Computed values

Within DFT (PBEsol), HfCuAl in #71 (remark: without LO-TO splitting) is found to have a highest optical phonon frequency at Γ of 390 cm⁻¹.
In experiments on MgSiO3 (R-3), the highest zone-centre phonon is 802 cm⁻¹ (powder, 293 K, Raman spectroscopy). akimotoite (MgSiO3) in R-3 was studied in PET-OMat-S (machine-learned potential) (remark: without LO-TO splitting), where its highest optical phonon frequency at Γ equals 762 cm⁻¹.
In the lab, unstrained GeO2 (rutile, P42/mnm) shows a highest zone-centre phonon of 870 cm⁻¹ (single crystal, B2g, Raman). rutile GeO₂ in #136 ([001]–[110] shear strain: +1.5%) was studied in HSE12s (remark: without LO-TO splitting), where its highest optical phonon frequency at Γ equals 899 cm⁻¹.
Within HSE12s, MgCd2ZnSO3 in Pm (+1.6% uniaxial strain along [010], other dimensions held) (remark: without LO-TO splitting) is found to have a highest optical phonon frequency at Γ of 533 cm⁻¹.
W3Te4 in P63/m (on the lattice of Nb3Te4) was studied in PET-MAD-S 1.6 (machine-learned potential) (remark: without LO-TO splitting), where its highest optical phonon frequency at Γ equals 210 cm⁻¹.
Mg₂CoSn in #194 (-1% uniaxial strain parallel to [112̄0]) was studied in SevenNet-0 (machine-learned potential) (remark: without LO-TO splitting), where its highest optical phonon frequency at Γ equals 287 cm⁻¹.
Within DFT (PBEsol), Zr₅Cd in #123 (remark: without LO-TO splitting) is found to have a highest optical phonon frequency at Γ of 196 cm⁻¹.
Within PET-OMat-S (machine-learned potential), EuTi₂Ir₂ in #139 (remark: without LO-TO splitting) is found to have a highest optical phonon frequency at Γ of 291 cm⁻¹.
Within DFT (r2SCAN), MnAlPb in #107 (remark: doubtful: it relaxed to a cell whose proportions differ from the given one's by over 8%; without LO-TO splitting) is found to have a highest optical phonon frequency at Γ of 227 cm⁻¹.
Within DFT (PBEsol), V₃Al in #223 (+0.75% uniaxial strain parallel to [110]) (remark: doubtful: the cells may differ in a second way, such as a distortion that only some of them made, so their differences needn't come from the stated change; without LO-TO splitting) is found to have a highest optical phonon frequency at Γ of 368 cm⁻¹.
orthorhombic RuB₂ was studied in DFT (PBEsol) (remark: without LO-TO splitting), where its highest optical phonon frequency at Γ equals 836 cm⁻¹.
Within MACE-MPA-0+D3(BJ) (machine-learned potential), SnZr₂Se₃S₃ in #1 (remark: without LO-TO splitting) is found to have a highest optical phonon frequency at Γ of 297 cm⁻¹.
CuHg₂InSe₄ in #82 (biaxial ε_∥ = +0.5%, (001) plane) was studied in SevenNet-0 (machine-learned potential) (remark: without LO-TO splitting), where its highest optical phonon frequency at Γ equals 188 cm⁻¹.
Ba₂Ag₂SnAs in #187 was studied in DFT (PBEsol) (remark: without LO-TO splitting), where its highest optical phonon frequency at Γ equals 173 cm⁻¹.
CsRbMg₃SiAs₄ in #3 was studied in DFT (PBEsol) (remark: without LO-TO splitting), where its highest optical phonon frequency at Γ equals 371 cm⁻¹.
AgMnSe₂ in #122 was studied in MACE-MPA-0 (machine-learned potential) (remark: not the ground state; without LO-TO splitting), where its highest optical phonon frequency at Γ equals 209 cm⁻¹.
Hf3S5Se in Cm was studied in r2SCAN+D3(BJ) (remark: without LO-TO splitting), where its highest optical phonon frequency at Γ equals 333 cm⁻¹.
Within DFT (r2SCAN), Cr3Si-type Ti₃Pt ([001]–[110] shear strain: +3%) (remark: without LO-TO splitting) is found to have a highest optical phonon frequency at Γ of 310 cm⁻¹.
LaPdGaAl in R3m was studied in DFT (PBEsol) (remark: without LO-TO splitting), where its highest optical phonon frequency at Γ equals 296 cm⁻¹.
ZnLi3 in Pm-3m was studied in DFT (LDA) (remark: without LO-TO splitting), where its highest optical phonon frequency at Γ equals 426 cm⁻¹.
Within SevenNet-0 (machine-learned potential), Sc₄B₂SbTe in #187 (remark: without LO-TO splitting) is found to have a highest optical phonon frequency at Γ of 403 cm⁻¹.
YRuIn₅ in #123 was studied in DFT (PBEsol) (remark: without LO-TO splitting), where its highest optical phonon frequency at Γ equals 209 cm⁻¹.
Within PET-OMat-S (machine-learned potential), Ge₂BiSbSe₅ in #8 (remark: without LO-TO splitting) is found to have a highest optical phonon frequency at Γ of 199 cm⁻¹.
Within hybrid DFT (HSE06), SrAgAsO4 in Cmcm (remark: without LO-TO splitting) is found to have a highest optical phonon frequency at Γ of 856 cm⁻¹.